Calculations on Rb2HfF6 (rubidium hexafluorohafnate) (P-3m1) with vdW-DF-C09 yield an atomic volume of 16.2 Å^3/atom. Measurements on Rb2HfF6 (P-3m1) find a volume of 17.43 Å³/atom (diffraction).
With PBE0@PBE, we obtain for a (11-20) slab of Al3PAs2 (P3m1) (thickness t = 8.0 Å) a theoretical bandgap energy of 2.56 eV.
Calculations on a (110) slab of TiNbSi4 (F222) (thickness t = 8.3 Å) with PBE yield a vacuum work function of 4.23 eV.
Calculations on rock-salt yttrium monosulfide (Fm-3m) with r2SCAN yield an electronic density of states near the Fermi level (within about 0.2 eV) of 0.438 states/eV per atom and a Fermi velocity averaged over the Fermi surface of 9.033 10⁵ m/s.